hexagonal zinc monosulfide, (10-10) face, slab thickness = 6.7 Å by DFT-PBE => mean distance to the nearest neighbour 2.272 Å, distance between the film's outermost nuclei 4.798 Å, shortest distance between two atoms 2.232 Å
tantalum nickel sulfide (Ta2NiS5) (Cmcm, No. 63), isolated sheet, 2-layer stack by DFT (LDA) => calculated band gap 0.00 eV [measured: bulk Ta2NiS5 (Cmcm): band gap = 0.3 eV (single crystal, 15 K, electronic Raman scattering)]
β-elemental tin, (001) face, slab thickness = 12.9 Å by PET-OMAD-S (machine-learned potential) => surface energy 0.50 J/m² [measured: Sn (I41/amd): mean surface energy = 0.685 J/m² (in Sn vapour, wire stretching)]
NbReS8W2 (Pmm2, No. 25), substitutional Mo on the W site (site 2 of 2), substitution level 1/4 by r²SCAN+D3(BJ) => substitution energy -0.25 eV
Lu2N4O3Si3 (P-42_1m, No. 113), (100) face, slab thickness = 7.6 Å by DFT-PBEsol => electron affinity 3.30 eV
Sn2PtS4Se2 (P3m1) by PBE+D3(BJ) => bulk modulus 41 GPa
AlGa3O6 (R3) by DFT-PBEsol => volume 9.4 Å³ per atom
IrNbSi (Pnma, No. 62), (001) face, slab thickness = 3.6 Å by DFT-r2SCAN => calculated band gap 0.00 eV
Cs2PtCl3I3 (R3m) by DFT-PBE => lattice constant a 8.033 Å, lattice constant c 19.37 Å, density 4.364 g/cm³, mean distance to the nearest neighbour 2.813 Å, shortest distance between two atoms 2.397 Å
Hg2PbSeTe2 (Cm, No. 8) by DFT-r2SCAN => density 7.703 g/cm³, mean distance to the nearest neighbour 2.778 Å, lattice constant a 16.90 Å, lattice constant b 4.529 Å, lattice constant c 11.04 Å, β of the conventional cell 106.0 °
titanium orthosilicate (TiSiO4) (Cmmm, No. 65), (100) face, slab thickness = 6.3 Å by HSEsol => electron affinity 4.26 eV
PtTe (R-3m, No. 166), isolated sheet, 2-layer stack by rev-vdW-DF2 => work function 4.78 eV
Si2Sn (I4/mmm, No. 139), (100) face, slab thickness = 5.0 Å by PET-OMat-S (machine-learned potential) => surface energy 0.33 J/m²
In3Sn (Cm, No. 8) by DFT-PBEsol => density of states within about 0.2 eV of the Fermi level 0.330 states/eV per atom
AlBi2FeO6 (R3, No. 146), neutral Bi monovacancy (site 2 of 2), cell size N_atoms = 40 by DFT-PBEsol (remark: not the ground state) => net spin moment of the cell 17 μB, largest spin moment on one atom 3.687 μB
PtS4Te4Zr3 (Pm, No. 6), neutral Zr monovacancy (site 2 of 3), 24-atom cell, chemical potentials of the pure elements by rVV10 => defect formation energy 5.21 eV
elemental phosphorus (P), Sb on a lattice site in a sheet, substitution level 1/32 by r²SCAN+rVV10 (remark: doubtful) => ionization potential 6.37 eV
HfZrTi2O8 (Imm2), Pd substituting for Ti (site 2 of 2), 1 in 6 by DFT-PBEsol => lattice constant a 6.672 Å, lattice constant b 6.664 Å, lattice constant c 6.187 Å, mean distance from the doped site to its 6 nearest neighbours 2.007 Å, change in volume per atom 0.220 %
NaBaP (P-62m), (10-10) surface, 20.4 Å film by B3LYP => electron affinity 1.28 eV
Si2CGe (P63mc), B substituting for C, 1 in 8 by DFT-PBEsol => density of states within about 0.4 eV of the Fermi level 0.162 states/eV per atom
Ni2SSe (P3m1, No. 156) by DFT-PBEsol => lattice constant a 3.522 Å, lattice constant c 5.122 Å
Br6GeZn (R3, No. 146) by PET-MAD-S 1.6+D3(BJ) (machine-learned potential) => bulk modulus 19 GPa
FeRuScTa (P4mm, No. 99), (110) face, slab thickness = 4.4 Å by DFT-PBEsol => mean distance to the nearest neighbour 2.459 Å, distance between the film's outermost nuclei 2.517 Å, shortest distance between two atoms 2.358 Å
VZr (Pm-3m, No. 221) by revPBE => net moment 1.14 μB per atom
As2Ga5P3 (Cm, No. 8), neutral Ga monovacancy (site 1 of 5), 30-atom cell, chemical potentials of the pure elements by PBEsol+D3(BJ) (remark: doubtful: it includes the strain energy of another functional's geometry) => defect formation energy 2.90 eV
CuPt-ordered AsIn2P, (11-20) face, slab thickness = 6.4 Å by DFT-PBE => ionization potential 5.05 eV
Al4BP5 (Cm, No. 8) by DFT-r2SCAN => calculated band gap 1.50 eV
AlGa2N4Sc (P-42m, No. 111) by DFT-PBEsol => calculated widest gap near the Fermi level 2.521 eV, calculated gap between filled and empty levels 2.521 eV
Hf2ZrTiO8 (Pm), N substituting for O (site 1 of 8), 1 in 16 by DFT-PBE => net spin moment of the cell 1 μB
InGaPSb (R3m) by PET-OMAD-S (machine-learned potential) => volume 26.9 Å³ per atom
Cd2HgS2Te (P3m1, No. 156), (11-20) face, slab thickness = 4.3 Å by PW91 => ionization potential 5.64 eV
Mg2SSe (R3m, No. 160), (11-20) face, slab thickness = 4.1 Å by DFT-PBE => mean distance to the nearest neighbour 2.419 Å, distance between the film's outermost nuclei 2.786 Å, shortest distance between two atoms 2.350 Å